L12 NiPt3 (space group Pm-3m) was studied in DFT-PBEsol (remark: not the ground state), where its average volume per atom equals 14.0 Å³/atom.
CoNi3Al4 (space group Im-3m, cubic) (under biaxial strain of +0.5% in the (001) plane) was studied in DFT-PBEsol, where its average volume per atom equals 11.7 Å³/atom.
GaAlS3 (space group R32, rhombohedral) was studied in MACE-MPA-0+D3(BJ) (machine-learned potential), where its average volume per atom equals 17.6 Å³/atom.
Within DFT-r2SCAN, NbW2Ge3Si3 (space group I4mm, tetragonal) is found to have an average volume per atom of 14.6 Å³/atom.
Within DFT-PBEsol, WReO6 (space group P4/mmm, tetragonal) is found to have an average volume per atom of 13.6 Å³/atom.
Cr2Te3 (space group R-3) (+1% biaxial strain in the (11-20) plane) was studied in DFT-PBEsol, where its average volume per atom equals 24.0 Å³/atom. In experiments on unstrained Cr2Te3 (P-31c), the volume is 24.27 Å³/atom (diffraction).
Ti2NbCN2 (space group Imm2, orthorhombic) was studied in PET-MAD-S 1.6 (machine-learned potential), where its average volume per atom equals 10.2 Å³/atom.
Within DFT (LDA), Cd3In2O6 (space group R3m, rhombohedral) is found to have an average volume per atom of 14.5 Å³/atom.
Within DFT-r2SCAN, aluminium trichloride (AlCl3) (space group P321, trigonal) is found to have an average volume per atom of 21.1 Å³/atom. In experiments on AlCl3 (C2/m), the volume is 22.09 Å³/atom (diffraction).
Within RPBE+U, ordered Sr0.5Ca0.5TiO3 (space group Cmmm, orthorhombic) (under biaxial strain of -1% in the (001) plane) is found to have an average volume per atom of 12.1 Å³/atom.
Within Vashishta (force field), α-cristobalite SiO2 (space group P43212) is found to have an average volume per atom of 13.5 Å³/atom. In the lab, it shows a volume of 14.36 Å³/atom (301 K, diffraction).
ordered InAs0.25Sb0.75 (space group P-43m, cubic) was studied in DFT-PBEsol, where its average volume per atom equals 33.0 Å³/atom.
Within MACE-MPA-0 (machine-learned potential), In4Al2N5P (space group P3m1) is found to have an average volume per atom of 15.7 Å³/atom.
ZrOS (space group P-4m2) (at 15 GPa) was studied in DFT (LDA), where its average volume per atom equals 14.4 Å³/atom. Measurements on ZrOS (P213) at ambient pressure find a volume of 15.40 Å³/atom (diffraction).
MoPbS4 (space group Cmmm, orthorhombic) was studied in DFT-PBEsol, where its average volume per atom equals 22.6 Å³/atom.
copper sesquioxide (Cu2O3) (space group Pn-3m, cubic) was studied in DFT-PBEsol, where its average volume per atom equals 10.0 Å³/atom.
Within CHGNet 0.3.0 (machine-learned potential), ordered Mg0.5Cd0.25Zn0.25O (space group C2/m, monoclinic) (under biaxial strain of -1% in the (100) plane) is found to have an average volume per atom of 10.8 Å³/atom.
Within DFT-PBEsol, NiCo2Si6 (space group P-3m1) is found to have an average volume per atom of 12.6 Å³/atom.
SC16 gallium monoarsenide was studied in DFT-PBEsol, where its average volume per atom equals 20.8 Å³/atom. Experiment gives GaAs (F-43m) a volume of 22.59 Å³/atom (diffraction).
RuCoCu4Al6 (space group P2/m, monoclinic) was studied in SevenNet-l3i5 (machine-learned potential), where its average volume per atom equals 13.8 Å³/atom.
Cr2MnSb3 (space group P-3m1, trigonal) (under biaxial strain of -0.5% in the (0001) plane) was studied in DFT-PBEsol, where its average volume per atom equals 19.0 Å³/atom.
ordered InBr0.25Cl0.25I0.5 (space group Cm, monoclinic) (under an applied pressure of 1.5 GPa) was studied in DFT (LDA), where its average volume per atom equals 29.4 Å³/atom.
Within DFT-PBE, bcc elemental tantalum is found to have an average volume per atom of 18.3 Å³/atom. In the lab, Ta (Im-3m) shows a volume of 18.06 Å³/atom (diffraction).
Within DFT-r2SCAN, SnSi2 (space group I-4m2) (-0.8% biaxial strain in the (110) plane) is found to have an average volume per atom of 24.4 Å³/atom.
BaSrZr2O6 (space group Amm2) was studied in DFT-PBE, where its average volume per atom equals 14.9 Å³/atom.
Within DFT-r2SCAN, ordered Si3.5Ge0.5C3 (space group Cm, monoclinic) (under an applied pressure of 4 GPa) is found to have an average volume per atom of 11.7 Å³/atom.
cubic germanium(II) sulfide (space group Fm-3m, cubic) (under an applied pressure of 5 GPa) was studied in DFT-PBEsol, where its average volume per atom equals 17.8 Å³/atom. In experiments on GeS (Pnma) at ambient pressure, the volume is 20.48 Å³/atom (diffraction).
Within MACE-MPA-0 (machine-learned potential), BaCaSn2O6 (space group P4/mmm) (-2.4% biaxial strain in the (001) plane) is found to have an average volume per atom of 13.6 Å³/atom.
Within PET-OMat-S (machine-learned potential), Ba2BiTaS6 (space group Fm-3m, cubic) (under an applied pressure of 8 GPa) is found to have an average volume per atom of 24.5 Å³/atom.
Within DFT-PBEsol, Zr3N2O3 (space group Cmc21) (+2% biaxial strain in the (100) plane) is found to have an average volume per atom of 14.5 Å³/atom.
Within BLYP, Ag3CuNi2Sn2 (space group P-4m2, tetragonal) (under biaxial strain of -1.6% in the (001) plane) (remark: doubtful: it relaxed to a cell whose proportions differ from the given one's by over 8%) is found to have an average volume per atom of 17.5 Å³/atom.
Within DFT-PBEsol, YFe2Si2 (space group I4/mmm, tetragonal) is found to have an average volume per atom of 14.5 Å³/atom.